DFT results

SevenNet-l3i5 (machine-learned potential) predicts that monoclinic Ru2Hf2C3 (C2/m) (under uniaxial strain of +2.25% in the [001] direction) has a volume per atom of 12.7 A^3/atom.
MACE-MPA-0 (machine-learned potential) gives tetragonal Tl2FeSnTe4 (I-42m) a volume per atom of 33.8 A^3/atom.
EAM (force field) gives triclinic Ag4Al5 (P-1) a volume per atom of 16.7 A^3/atom.
As measured, C7H13Cl2N (P212121) has a volume of 9.96 Å³/atom (293 K, diffraction). PET-OMAD-S+D3(BJ) (machine-learned potential) gives orthorhombic C7H13Cl2N (P2_12_12_1) a volume per atom of 8.8 A^3/atom.
Measurements on Al2Ge2O7 (C2/c) find a volume of 11.39 Å³/atom (diffraction). MACE-MPA-0 (machine-learned potential) gives tetragonal Al2Ge2O7 (P4_32_12) a volume per atom of 11.1 A^3/atom.
hybrid DFT (HSE06) predicts that tetragonal Ru8Si (I4/mmm) (under uniaxial strain of +2.4% in the [110] direction) has a volume per atom of 13.4 A^3/atom.
MACE-MPA-0 (machine-learned potential) predicts that CsRbNa4As2 (Pmm2) has a volume per atom of 33.1 A^3/atom.
DFT (r2SCAN) gives triclinic Ta3WB4 (P-1) a volume per atom of 11.0 A^3/atom.
DFT (PBEsol) predicts that hexagonal Pd2Cu3In3 (P-62m) has a volume per atom of 16.2 A^3/atom.
hybrid DFT (HSE06) predicts that orthorhombic InZrSc5Sn (Amm2) has a volume per atom of 23.0 A^3/atom.
MACE-MPA-0 (machine-learned potential) predicts that rhombohedral Ru3IrCo3 (R3m) has a volume per atom of 13.0 A^3/atom.
DFT (PBEsol) gives tetragonal Zr2O (P4_2/mnm) a volume per atom of 15.6 A^3/atom.
PET-OMat-S (machine-learned potential) predicts that hexagonal CaAgBi (P6_3mc) (at p = 6 GPa) has a volume per atom of 24.5 A^3/atom.
DFT (r2SCAN) predicts that orthorhombic LaZn2GaAl (Imm2) (at p = 8 GPa) has a volume per atom of 18.0 A^3/atom.
Experiment gives TiAl2 (Cmmm) at ambient pressure a volume of 16.09 Å³/atom (diffraction). DFT (r2SCAN) gives TiAl2 (I41/amd) (at 15 GPa) a volume per atom of 14.1 A^3/atom.
PET-OMAD-S (machine-learned potential) predicts that tetragonal Rb2CdPbTe4 (I-42m) has a volume per atom of 35.5 A^3/atom.